First-principles data

According to r2SCAN, Pb$_2$CGe [P3m1] has a D(E) averaged from about 0.4 eV below to about 0.4 eV above E$_F$ of 0.354 states/eV per atom.

According to PBE, Fe$_6$Co [C2/m] (+1.6% (001) biaxial strain) has a longest center-to-vertex distance in the Fe coordination polyhedron of 2.507 Å and a perpendicular strain ε$_⊥$ along the (001) normal of -1.021 %.

According to HSE06, CsLiTe$_2$ [P6$_3$/mmc] (pressurized to 1.5 GPa) has a theoretical E$_g$ of 0.38 eV.

According to PBEsol, HfZrO$_4$ [P$\bar{4}$m2] has an ε(0) of 55.3. Experimentally, Hf0.5Zr0.5O2 (alloy, mixed orthorhombic/tetragonal) has a static permittivity of 36 (298 K, 10 nm ALD film, oxygen-rich (10 s ozone dose), 1 kHz, zero bias, small-signal capacitance).

At the LDA level, a 2D form of As$_2$Se$_3$ (+2.4% uniaxial strain along the shortest lattice vector, other dimensions fixed) shows an E$_{vac}$ − E$_{VBM}$ of 5.42 eV.

At the PBE+U level, Li$_2$NiMn$_3$O$_8$ [R$\bar{3}$m] shows a mean atomic volume of 10.2 Å³/atom.

According to PBE+D3(BJ), ZrHf$_2$S$_4$Se$_2$ [P3m1] (+1% (0001) biaxial strain) has an effective mass of electrons of 0.57 m_0.

At the r2SCAN level, Sn [Pm$\bar{3}$m] shows a D(E) averaged from about 0.2 eV below to about 0.2 eV above E$_F$ of 0.546 states/eV per atom and an average Fermi velocity of 13.55 10⁵ m/s.

According to rev-vdW-DF2, Hf$_2$Ti$_2$CN$_3$ [R$\bar{3}$m] (uniaxially strained by +4.5% along [0001]) has a D(E) averaged from about 0.2 eV below to about 0.2 eV above E$_F$ of 0.352 states/eV per atom.

At the WC level, HfTe$_2$ [P$\bar{3}$m1] shows a D(E) averaged from about 0.2 eV below to about 0.2 eV above E$_F$ of 0.310 states/eV per atom and an average Fermi velocity of 5.223 10⁵ m/s.

At the PET-OMat-S+D3(BJ) (machine-learned potential) level, MgCd3Zn2S6 [P3m1] (+2% biaxial strain in the (0001) plane) shows a mean atomic volume of 23.3 Å³/atom.

According to LAK, a 2D form of GeBi$_2$Te$_4$ (remark: doubtful) has an E$_{vac}$ − E$_{VBM}$ of 5.17 eV.

At the PW91+U level, Sr$_2$MnTeO$_6$ [I4/m] (remark: not the ground state; doubtful) shows a harmonic mean of the directional hole effective masses of 0.883 m_0.

According to PBE, PtO$_2$ [Fm$\bar{3}$m] has a D(E) averaged from about 0.2 eV below to about 0.2 eV above E$_F$ of 0.548 states/eV per atom, an average Fermi velocity of 4.820 10⁵ m/s and an E − E$_{rutile}$ of 397.0 meV atom⁻¹.

According to PBEsol, LuInSi$_2$O$_7$ [C2] has a harmonic mean of the directional hole effective masses of 2.748 m_0.

At the PBEsol level, ScAl$_2$N$_3$ [P3m1] (+2% (0001) biaxial strain) shows a mean atomic volume of 12.1 Å³/atom.

According to PBEsol, InGa$_2$Al$_3$P$_6$ [Pm] has a theoretical smallest direct gap of 1.401 eV.

According to PBEsol, orthorhombic Co2Ru2MoTa [Imm2] has a mean atomic volume of 13.4 Å³/atom.

According to SevenNet-l3i5 (machine-learned potential), Al$_3$NP$_2$ [I$\bar{4}$m2] has a G$_{VRH}$ of 43.83 GPa, a Young's modulus E in the Hill approximation of 113.5 GPa, an elastic modulus C$_{11}$ of 159.4 GPa, an elastic modulus C$_{12}$ of 52.94 GPa, an elastic modulus C$_{13}$ of 76.18 GPa and an elastic modulus C$_{33}$ of 107.8 GPa.

According to r2SCAN, A-Gd$_2$O$_3$ (-4.5% uniaxial deformation along [1$\bar{1}$00], cell otherwise fixed) (remark: without LO-TO splitting) has a highest phonon wavenumber at q = 0 (without LO–TO splitting) of 516 cm^-1. In the lab, unstrained Gd2O3 (Ia-3) shows a highest zone-centre phonon of 569 cm⁻¹ (powder, Raman).

According to MACE-MPA-0 (machine-learned potential), CaLu$_2$ZrCu$_4$ [R$\bar{3}$m] has an elastic modulus C$_{44}$ of 31.97 GPa.

According to SCAN, hcp Cd (pressurized to 4 GPa) has a mean atomic volume of 20.0 Å³/atom. As measured, Cd (P63/mmc) at ambient pressure has a volume of 21.59 Å³/atom (diffraction).

At the r2SCAN level, CsLiCu$_2$I$_6$ [I$\bar{4}$m2] (pressurized to 1.5 GPa) shows a mean atomic volume of 34.2 Å³/atom.

At the PBE level, CuGe$_2$ZrO$_5$ [P3m1] (remark: doubtful: it includes the strain energy of another functional's geometry) shows an E$_{form}$ of -1.50 eV/atom.